Simulation summary

r²SCAN, against HSE06's band edges predicts that Ag_Cd in Cd₄OS₃ in Pmn2₁, orthorhombic has an E_A − E_V of 1.10 eV and a depth of the deepest CTL from the closest band edge of 0.67 eV.
DFT (r2SCAN) predicts that C54-Si₂Ti has a volume of 14 A^3/atom. When it is measured, the volume is 14.14 Å³/atom (diffraction).
r²SCAN+rVV10 gives the (001) facet of MoS₁₀Ta₄ in Cmcm, orthorhombic a work function φ of 6.0 eV.
DFT (r2SCAN) predicts that the (001) surface of KCu3Sb2 in C2/m has a work function φ of 2.5 eV.